Simulation summary

1. VMoS2Se2 [P-6m2], at 1.5 GPa: PBE magnetic moment 0.1 μB per atom
2. Mn2NiCo [Pmm2]: WC magnetic moment 0.0 μB per atom
3. Mg2Cu2SiGeO8 [Imm2], +2.4% biaxial strain in the (100) plane: PBEsol magnetic moment 0.1 μB per atom
4. tetragonal AuVF6 [P4_2/mcm]: PBE+U magnetic moment 0.0 μB per atom
5. orthorhombic Ti2NbVO8 [Cmm2], at 3 GPa: RPBE magnetic moment 0.2 μB per atom
6. ZnSn2CuO4 [P4mm]: PBEsol magnetic moment 0.0 μB per atom
7. orthorhombic TiV2NbO8 [Cmm2], -3% uniaxial strain along [001]: PBE magnetic moment 0.2 μB per atom
8. trigonal MgMnO2 [P3m1]: HSE06 magnetic moment 1.2 μB per atom
9. rhombohedral ordered EuGa0.5Al1.5 [R-3m], -0.75% biaxial strain in the (0001) plane: PBE magnetic moment 2.3 μB per atom
10. orthorhombic CoNiCu2 [Pmm2], +1.5% uniaxial strain along [001], other dimensions held: r2SCAN magnetic moment 0.6 μB per atom
11. L21 Ni2MnGe: PBE magnetic moment 1.0 μB per atom
12. CrBi2S2Te2, sheet: HSE06 magnetic moment 0.6 μB per atom
13. CuTlF4 [R-3m]: vdW-DF-cx magnetic moment 0.1 μB per atom
14. rhombohedral Ba2LaRuO6 [R-3], at 2.5 GPa: WC magnetic moment 0.3 μB per atom
15. Gd3Ni2CuPb12 [P-62m]: PBE+U magnetic moment 0.4 μB per atom
16. MnTi2As2O10 [P21/c]: PBE+U magnetic moment 0.3 μB per atom
17. orthorhombic IrCo3 [Cmmm]: PBEsol magnetic moment 1.2 μB per atom
18. hexagonal ErSc [P-6m2]: PBEsol magnetic moment 0.9 μB per atom
19. cubic CrGa2O4 [Fd-3m]: PBEsol (remark: not the ground state) magnetic moment 0.0 μB per atom
20. rhombohedral Li2MgMn3O8 [R-3m]: HSEsol magnetic moment 0.6 μB per atom; vs measured: Li2MgMn3O8 (P4332): net moment 0.643 μB/atom (roughly, at 1.8 K, by magnetisation measurements, on a polycrystal)
21. hexagonal YVSe2Te2 [P-6m2]: HSE06 magnetic moment 0.0 μB per atom
22. RbFeF4 [P4/mmm], +1% biaxial strain in the (001) plane: PBEsol magnetic moment 0.0 μB per atom
23. hexagonal VWSe4 [P-6m2]: r2SCAN magnetic moment 0.2 μB per atom
24. tetragonal SrV2TlO6 [P4/mmm]: PBE+U magnetic moment 0.1 μB per atom